Calculated properties

CaMg<sub>2</sub> (space group P6<sub>3</sub>/mmc)
functional: r2SCAN+D3(BJ)
DOS within ~0.4 eV of E<sub>F</sub>: 0.612 states/eV per atom

Pb3Nb2SnO9 (space group Cm), on the lattice of Pb3Ti2SnO9
functional: r²SCAN
DOS within ~0.4 eV of E<sub>F</sub>: 0.333 states/eV per atom

Hf<sub>7</sub>ZrN<sub>8</sub> (space group P-6m2), +2% biaxial strain in the (10-10) plane
functional: PBEsol
DOS within ~0.4 eV of E<sub>F</sub>: 0.261 states/eV per atom
energy relative to the unstrained structure: 16.70 meV atom⁻¹
average in-plane normal stress (+ tensile, − compressive): 11.44 GPa

HfZrTi2Si8 (space group Amm2), -2% biaxial strain in the (001) plane
functional: r²SCAN
DOS within ~0.4 eV of E<sub>F</sub>: 0.232 states/eV per atom
energy relative to the unstrained structure: 13.05 meV atom⁻¹
average in-plane normal stress (+ tensile, − compressive): -6.977 GPa

W3Mo2CrN6 (space group C2/m), +2.4% biaxial strain in the (001) plane, other dimensions held
functional: PBE
DOS within ~0.4 eV of E<sub>F</sub>: 0.474 states/eV per atom
spin polarization ratio near the Fermi energy: 13.14 %
highest spin moment of any atom: 2.216 μ_B
energy relative to the unstrained structure: 27.77 meV atom⁻¹
average in-plane normal stress (+ tensile, − compressive): 17.71 GPa

NbW<sub>2</sub>MoSi<sub>8</sub> (space group P2/m)
functional: LDA
DOS within ~0.4 eV of E<sub>F</sub>: 0.213 states/eV per atom

CoWP (space group Pnma)
functional: PW91
DOS within ~0.4 eV of E<sub>F</sub>: 0.614 states/eV per atom

γ-iron(II) orthosilicate
functional: LDA
DOS within ~0.4 eV of E<sub>F</sub>: 0.435 states/eV per atom
spin polarization ratio near the Fermi energy: -98.04 %
highest spin moment of any atom: 3.543 μ_B
experiment: Fe2SiO4 (Pnma): ordered moment = 4.4 μB (single crystal, for Fe, single-crystal neutron diffraction)